{"formula": "monoclinic Ga5AlN6", "sg": "Cm, monoclinic", "xc": "PBE+D3(BJ)", "theoretical widest gap near the Fermi level [eV]": 2.346, "theoretical gap between filled and empty levels [eV]": 2.346}
{"formula": "2H-WSSe", "case": "two-dimensional (2D) nanosheet, thickness of 2 layers", "xc": "DFT-PBE", "hole mass (harmonic mean over directions) [m_e]": 1.181}
{"formula": "ZrS", "sg": "P4/nmm", "case": "(110) surface, 10.2 Å film", "xc": "DFT-PBE", "work function [eV]": 3.10}
{"formula": "orthorhombic WZrSi2", "sg": "Pmc21, orthorhombic", "case": "(010) face, 10.0 Å thick film", "xc": "DFT-PBEsol", "work function [eV]": 3.54}
{"formula": "MgCdZnO3", "sg": "P3m1", "case": "(11-20) surface, 9.4 Å film", "xc": "DFT-PBE", "theoretical band gap [eV]": 0.81}
{"formula": "orthorhombic TiSi (titanium monosilicide)", "sg": "Cmmm, orthorhombic", "case": "(100) face, 5.4 Å thick film", "xc": "rVV10", "work function [eV]": 4.10}
{"formula": "KLaTiO4", "sg": "P4/nmm", "case": "(100) surface, 3.8 Å film", "experiment": "bulk KLaTiO4 (P4/nmm): band gap 4.09 eV (powder)", "xc": "DFT-HSE06", "theoretical band gap [eV]": 4.92}
{"formula": "cubic Li2AuGa", "sg": "F-43m, cubic", "case": "(110) face, 8.7 Å thick film", "xc": "DFT (LDA)", "density of states within about 0.2 eV of the Fermi level [states/eV per atom]": 0.259}
{"formula": "trigonal ordered Mg0.25Cd0.5Zn0.25O", "sg": "P3m1, trigonal", "case": "neutral V_Zn center, 32-atom supercell, referenced to the pure elements", "xc": "DFT-PBEsol", "formation energy [eV]": 5.71}
{"formula": "monoclinic MgGeO3 (magnesium metagermanate)", "sg": "C2/m, monoclinic", "case": "(001) face, 5.9 Å thick film", "xc": "DFT-PBE", "ionization potential [eV]": 6.75}
{"formula": "trigonal Te", "sg": "P3121", "case": "(0001) surface, 4.0 Å film", "experiment": "bulk Te (P3121): band gap 0.32 eV (298 K)", "xc": "PBE+D3(BJ)", "theoretical band gap [eV]": 0.00}
{"formula": "TiSnS4", "sg": "P2/m", "xc": "PBE+D3(BJ)", "density of states within about 0.4 eV of the Fermi level [states/eV per atom]": 0.197}